Computed values

| Formula | Symmetry | System | Theory | Remark | Calculated VBM–CBM gap [eV] | experimental value |
|---|---|---|---|---|---|---|
| KHBr2 | I4/mcm | - | HSE12s | - | 5.64 | - |
| CsRb4Br5 | Immm | (100) surface, 9.8 Å film | LDA | - | 3.57 | - |
| hexagonal Ga2AlSb3 (gallium aluminum antimonide) | P63mc | - | HSE06 | - | 0.90 | - |
| Sc4TiAs5 (scandium titanium arsenide) | - | (100)-oriented film, ~8 Å thick ({310} of the parent cubic lattice), outermost Sc replaced by Lu | HSE06 | - | 0.00 | - |
| (11-20) trigonal ZrTi3C2S2 surface | P3m1 | 6.5 Å thick film | PBEsol | - | 0.00 | - |
| BaPdTe | - | (110) film, about 11 Å thick (on the ordered crystal's own axes), with Ca for the outermost Ba | LDA | - | 0.67 | - |
| trigonal Cu2FeAlO4 (copper iron aluminum oxide) | P-3m1 | (10-10) slab, 9.8 Å thick film | HSE06 | - | 1.38 | - |
| Si3C2Ge | Pmn21 | (100) surface, 9.3 Å film | HSE06 | - | 0.68 | - |
| Pb4SnSe2Te3 | C2/m | - | PBEsol | doubtful: it relaxed to a cell whose proportions differ from the given one's by over 8% | 0.24 | - |
| monoclinic Cd3HgZn6S10 (cadmium mercury zinc sulfide) | Pm | - | HSE06 | - | 2.28 | - |
| MgZnAgF5 | Cmc21 | - | N12-SX | - | 3.66 | - |
| monoclinic HfZrSi4C6 | Cm | - | HSE06 | - | 1.21 | - |
| monoclinic HfTe5 (hafnium telluride) | Cm | free-standing 2D crystal, N = 3 layers | rVV10 | doubtful: the gap is so narrow that the bands may be crossed or inverted | 0.05 | bulk HfTe5 (Cmcm): band gap = 0.02 eV (single crystal, Arrhenius fit of resistance) |
| Au6InSb | P-6m2 | - | MS1 | - | 0.00 | - |
| (1 0 0) tetragonal intermetallic CuInSn surface | P4/nmm | 11.2 Å thick film | HSE06 | - | 0.00 | - |
| (11-20) rhombohedral Ti2GeN surface | R-3m | 7.5 Å thick film | LDA | - | 0.00 | - |